First-principles data

Within PBE, the (001) surface of monoclinic InGaO3 [C2/m] (11.8 Å film) is found to have an IP of 6.52 eV. Within HSE06, the CdNSbSi(11-20) surface [P3m1] (5.9 Å slab) is found to have an IP of 5.36 eV. Within PBE, the (11-20) surface of Ge3C [P3m1] (7.2 Å film) is found to have an IP of 4.43 eV. the AlGa3N6Sc2(10-10) surface [P31m] (4.9 Å slab) was studied in PBEsol, where its IP equals 4.30 eV. The (010) surface of NbVO5 [Cm] (3.7 Å film) was studied in r²SCAN, where its IP equals 7.15 eV. Within PBEsol, the hafnium silicate(110) surface [I41/amd] (4.7 Å slab) is found to have an IP of 7.88 eV. Within PBE, a (110) thin film of indium antimonide (thickness ≈ 9 Å) is found to have an IP of 4.51 eV. the ordered Ge0.75Sn0.25(11-20) surface [P3m1] (H-terminated 6.2 Å slab) was studied in r²SCAN, where its IP equals 5.10 eV. Within HSE06, the AlAsIn2Sb2(100) surface [Imm2] (8.8 Å slab) is found to have an IP of 5.08 eV. the aluminium phosphate(100) surface [I-4] (10.1 Å slab) was studied in TPSS, where its IP equals 8.44 eV. Within PBE+D3(BJ), a nanosheet of Bi5SbSe9 (remark: doubtful) is found to have an IP of 5.77 eV. Within PBE+D3(BJ), a sheet of InS [P63/mmc] (2 layers) is found to have an IP of 6.13 eV. Within PBEsol, the t-hafnia(100) surface (7.1 Å slab) is found to have an IP of 5.77 eV. Within LDA, a nanosheet of ordered PtSe0.25S1.75 [P3m1] (1 layer thick) (remark: doubtful) is found to have an IP of 6.24 eV. Within LDA, a nanosheet of 3R-molybdenum diselenide (1 layer thick) is found to have an IP of 5.44 eV. the NbO5Ta(100) surface [Pmn21] (3.8 Å slab) was studied in LDA, where its IP equals 7.03 eV. A (100) film of Ga2Al3As5 (about 8 Å thick ({110} on the underlying cubic axes), with Sb for the outermost As) was studied in PBE, where its IP equals 4.58 eV. Within LDA, a sheet of BiSbTe2Se [R3m] (1 layer) (remark: doubtful) is found to have an IP of 5.64 eV. Within HSE06@PBE, the tetragonal γ-lithium aluminum oxide(001) surface (4.7 Å slab) is found to have an IP of 7.35 eV. the Al2AsGaSb2(11-20) surface [P3m1] (4.3 Å slab) was studied in LAK, where its IP equals 5.35 eV. Within PBE+D3(BJ), the (11-20) surface of wurtzite CuCl [P63mc] (9.3 Å film) is found to have an IP of 5.17 eV. Within HSE06, a nanosheet of BrCl2Fe2I5Mg2 is found to have an IP of 6.48 eV. Within PBE, the (100) surface of In5P4As [Imm2] (4.2 Å film) is found to have an IP of 5.33 eV. Within PBE, the (100) surface of In5P3As2 [Imm2] (6.4 Å film) is found to have an IP of 5.09 eV. The (100) surface of β-Ga2O3 [C2/m] (12.1 Å film) was studied in HSE06@PBE, where its IP equals 8.40 eV. Within vdW-DF-cx, the (100) surface of Pb4SnSe5 [I4/mmm] (4.3 Å film) is found to have an IP of 4.66 eV. the chalcopyrite cadmium germanium arsenide(110) surface [I-42d] (8.4 Å slab) was studied in PBE, where its IP equals 4.98 eV. Within PBE, the rock-salt barium telluride(110) surface [Fm-3m] (17.5 Å slab) is found to have an IP of 3.94 eV. In the lab, BaTe (cubic, Fm-3m) shows an ionisation energy of 4.8 eV (298 K, photoelectric threshold). Within r²SCAN, a sheet of γ-GaSe [R3m] (2 layers) is found to have an IP of 5.72 eV. When GaSe (P-6m2) is measured, the ionisation energy is 5.4 eV (ultraviolet photoemission in ultrahigh vacuum). Within PBEsol, the Cl6K5Rb(010) surface [C2/m] (13.4 Å slab) is found to have an IP of 5.85 eV. Within PBE, the (11-20) surface of Cd2SeTe [P3m1] (8.9 Å film) is found to have an IP of 5.56 eV. Within HSE06@PBE, a sheet of 2H-WSSe [P63mc] (2 layers) (remark: doubtful) is found to have an IP of 5.87 eV.